First-principles data

Compound, Space group, Functional, Average volume per atom [Å3/atom], experiment
Cu3TeS2, #12, DFT (r2SCAN), 19.1, -
GaPt2Ge, #11, DFT (r2SCAN), 16.2, -
In5Mn2Zr4, #10, DFT (r2SCAN), 21.2, -
Rh3Y2Ca, #123, DFT (r2SCAN), 19.9, -
Au7Sr2Sb, #115, DFT (r2SCAN), 23.3, -
Rb4P3, #63, r²SCAN+rVV10, 32.8, -
MgCu2-type Pt2Y, -, DFT (r2SCAN), 18.6, volume 18.12 Å³/atom (diffraction)
SnPuK2Br8, #10, r²SCAN+rVV10, 36.4, -
MnNiPtGa, F-43m, DFT (r2SCAN), 13.6, -
AuPd2V, #123, DFT (r2SCAN), 15.3, -
ordered MgIn0.5Ga0.5, #123, DFT (r2SCAN), 20.6, -
RhSrAs2, #63, DFT (r2SCAN), 21.3, -
PtK3H5, #127, DFT (r2SCAN), 17.2, -
Pd5Ni5Fe2, #12, DFT (r2SCAN), 12.7, -
Ga4ZnLa, #191, DFT (r2SCAN), 19.6, -
FeTiRuO6, P-31c, r²SCAN+U, 10.4, -
CsRbCdH4, Cmcm, DFT (r2SCAN), 23.7, -
YbN3O9, #14, r²SCAN+rVV10, 11.9, -
Y3EuSe4, #47, DFT (r2SCAN), 24.8, -
Sc2IrGe2, P4/mbm, DFT (r2SCAN), 17.3, -
SrO2Br2, #12, r²SCAN+rVV10, 29.9, -
AuZnO2, #166, DFT (r2SCAN), 12.1, -
Pd2Cu5Ag2, C2/m, DFT (r2SCAN), 13.5, -
Zr3Te2S4, #156, r²SCAN+rVV10, 25.5, -
Tl2NiAsF6, P-1, r²SCAN+U, 16.4, -
BiNaRb2, #194, r²SCAN+rVV10, 42.5, -
HoPr2K3O6, #12, DFT (r2SCAN), 17.4, -
PdZrLi, #129, DFT (r2SCAN), 17.5, -
ZnLa4Si3, #25, DFT (r2SCAN), 26.5, -
C15H18O4, P21, r²SCAN+rVV10, 8.8, -
CuRhNiTi, #216, DFT (r2SCAN), 12.8, -
Ba2Rh3AgSn4, P-4m2, DFT (r2SCAN), 24.1, -